Simulation summary

[DFT (PBEsol)] AlBrH in Immm, No. 71, on the lattice of TlHBr (remark: without LO-TO splitting): top optical phonon = 4204 cm-1
[HSE06 hybrid DFT] AgCu2GaS4 in I-42m, No. 121 (remark: doubtful: it includes the strain energy of another functional's geometry): energy of formation = -0.33 eV/atom
[r2SCAN+rVV10] AgGaTiZn in Pmmm, No. 47: density of states within about 0.2 eV of the Fermi level = 0.554 states/eV per atom, mean Fermi velocity = 4.405 10⁵ m/s
[PBEsol+D4] K2Li4PSb in Pmm2, No. 25: volume = 23.6 Å³/atom
[r2SCAN meta-GGA] K2CaPbO4 in P2/m: mean distance from K to its 6 nearest neighbours = 2.745 Å
[DFT (PBEsol)] ScTe in P6_3/mmc, No. 194, +0.8% biaxial strain in the (0001) plane: theoretical band gap = 0.00 eV
[SevenNet-0 (machine-learned potential)] Al2Ga4PSb5 in P3m1, No. 156: shear modulus (Hill average) = 18.02 GPa, Young's modulus (Hill average) = 47.73 GPa, elastic constant C11 = 69.84 GPa, elastic constant C12 = 32.63 GPa, elastic constant C13 = 31.47 GPa, elastic constant C33 = 76.36 GPa
[mBEEF] ordered Mg0.25Zn0.75O in P3m1, No. 156, +1.5% uniaxial strain along [0001]: theoretical smallest direct gap = 1.873 eV; vs experiment: Mg0.25Zn0.75O (alloy, wurtzite, P63mc): band gap = 3.8 eV (film, 300 K, optical absorption)
[r2SCAN meta-GGA] CoIn2 in I4/mcm (remark: doubtful): volume = 19.2 Å³/atom; vs experiment: CoIn2 (Fddd): volume = 18.46 Å³/atom (diffraction)
[DSH+SOC] Ba2Lu2O5 in P4/mmm, No. 123: theoretical band gap = 4.70 eV
[MACE-MPA-0 (machine-learned potential)] MgO4Sc2 in R3m, No. 160: volume = 12.5 Å³/atom
[HSE06 hybrid DFT] YCuOSe in P4/nmm, at 7.5 GPa: volume = 15.3 Å³/atom
[DFT (PBEsol)] LiYSeTe in P3m1: mean electron mass = 0.80 m_e
[MACE-MPA-0 (machine-learned potential)] BrCl5InSr2Tl in P1, No. 1: shear modulus (Hill average) = 6.48 GPa, Young's modulus (Hill average) = 17.30 GPa, highest zone-centre vibration of the computed cell = 209.3 cm⁻¹, energy of mixing from Sr2TlInBr6 and Sr2TlInCl6 in the R3 structure = 0.468 meV/atom, Poisson's ratio (Hill average) = 0.336, longitudinal speed of sound in a polycrystal = 2.749 km/s
[SevenNet-l3i5 (machine-learned potential)] Ba2In3Mg in Cm, No. 8, -0.75% biaxial strain in the (001) plane: volume = 33.3 Å³/atom
[r2SCAN meta-GGA] AsBiLu2O8 in C2, No. 5: volume = 12.1 Å³/atom